Calculated properties

formula  symmetry  case  functional  remark  result  lab value
Cs2Li3At5  C2/m  (010) surface, 7.2 Å film  TASK  doubtful  calculated minimum direct band gap 5.088 eV  -
BaYAgSe₃  Cmcm  -  r2SCAN+rVV10  -  calculated minimum direct band gap 1.916 eV  -
ordered Mg₀.₂Cd₀.₈O (100)  I4̄  11.8 Å thick film  HSE03  -  calculated minimum direct band gap 0.768 eV  -
ordered AlP₀.₆As₀.₄  -  (010)-oriented slab, approximately 8 Å thick, {110} in cubic notation, with nitrogen replacing the outermost arsenic  HISS  -  calculated minimum direct band gap 2.489 eV  -
Cs₂Ga₃ (101)  I4/mmm  5.8 Å thick film  r2SCAN  -  calculated minimum direct band gap 0.634 eV  -
K₂PdS₂ (100)  Immm  10.8 Å thick film  optB88-vdW  -  calculated minimum direct band gap 0.623 eV  -
In₂SiS₃  P1̄  -  HISS  -  calculated minimum direct band gap 2.561 eV; harmonic average of the effective mass of holes over crystal directions 0.531 m₀  -
CsNaZnS₂  -  (001)-oriented slab, thickness: approx. 8 Å, indexing: ordered cell, substitution: Te for outermost S  HSEsol  -  calculated minimum direct band gap 2.697 eV  -
RbCl₂F  Cm  -  HISS  -  calculated minimum direct band gap 5.329 eV  -
ilmenite-type MgGeO3  R-3  -  GW (G₀W₀@r2SCAN)  -  calculated minimum direct band gap 6.868 eV  MgGeO3 (Pbca): optical gap 5.68 eV (polycrystal, 295 K, diffuse reflectance)
HfTeSe4  P2/m  sheet, 1 layer  HSE06+D3(BJ)  -  calculated minimum direct band gap 1.494 eV; harmonic average of the effective mass of holes over crystal directions 0.273 m₀  -
MgZn₂Se₃ (100)  I4̄m2  6.1 Å thick film  HSE03  -  calculated minimum direct band gap 2.847 eV  -
Mg3Hf2TiN6  C2/m  -  HSE06  -  calculated minimum direct band gap 2.019 eV  -
MgLa₂SnO₆  R3̄  -  PBEsol  -  calculated minimum direct band gap 4.305 eV  -
SrHOI  P6₃mc  -  HSE06  -  calculated minimum direct band gap 4.578 eV  -
GaAl2PSb2  Cm  (010) surface, 10.5 Å film  HSE06  -  calculated minimum direct band gap 1.521 eV  -
LaScNiS₃ (010)  P2₁/m  3.7 Å thick film  PBEsol  -  calculated minimum direct band gap 0.905 eV  -
Sc₂In₂GaN₅ (010)  Immm  4.6 Å thick film  HSE06  -  calculated minimum direct band gap 1.949 eV  -
yttrium scandate (101̄1)  R3̄  13.6 Å thick film  HSE06  -  calculated minimum direct band gap 4.458 eV  -
InAl4As2Sb3  Cm  (010) surface, 6.4 Å film  HSE06  -  calculated minimum direct band gap 1.017 eV  -
BiSb₅SeTe₈  Cm  -  HSE06+D3  -  calculated minimum direct band gap 0.572 eV  -
KTlCu₂Cl₄ (010)  I222  7.4 Å thick film  r2SCAN  doubtful: the cells may differ in a second way, such as a distortion that only some of them made, so their differences needn't come from the stated change  calculated minimum direct band gap 2.979 eV  -
KIrS₂  -  (112̄0)-oriented slab, thickness: approx. 11 Å, indexing: ordered cell, substitution: Ag for outermost K  HSE06  -  calculated minimum direct band gap 1.503 eV  -
V₃AgS₆ (112̄0)  R3̄  8.2 Å thick film  HSE06  doubtful  calculated minimum direct band gap 0.385 eV  -
MgIn2Se4  I-42m  (101) surface, 15.5 Å film  HSE06  -  calculated minimum direct band gap 1.894 eV  -
WMo2S5Te  Cm  sheet, 1 layer  HSE06+D3(BJ)  -  calculated minimum direct band gap 2.048 eV  -
Sn₂SiGe₃ (100)  I4̄m2  H-capped slab of thickness 8.4 Å  HSE06  -  calculated minimum direct band gap 1.235 eV  -
cadmium selenide (001)  P4₂/mnm  4.3 Å thick film  LDA  -  calculated minimum direct band gap 2.478 eV  bulk CdSe (wurtzite, P63mc): band gap 1.73 eV
Sn₂Zr₃Se₈  C2/m  -  r2SCAN  -  calculated minimum direct band gap 1.077 eV  -
Ag₂HgGeS₂Se₂ (110)  Fmm2  5.8 Å thick film  HSE06  -  calculated minimum direct band gap 2.182 eV  -
ordered HfSe₁.₅Te₀.₅  Pm  two-dimensional structure, 2-layer  rVV10  doubtful: the gap is so narrow that the bands may be crossed or inverted  calculated minimum direct band gap 0.136 eV  -
ordered Hg₀.₅Zn₀.₅Se (110)  I4̄2d  6.3 Å thick film  HSE06  -  calculated minimum direct band gap 2.062 eV  -